Calculated properties

Q: What does r2SCAN give for TaFeNiAl in F-43m (remark: without LO-TO splitting)?
A: The highest Γ-point phonon frequency is 320 1/cm.

In the lab, Cu2O (Pn-3m) shows a volume of 12.97 Å³/atom (diffraction).
Q: What does PBEsol give for Cu2O in Fd-3m?
A: The cell volume per atom is 24.2 Å3/atom.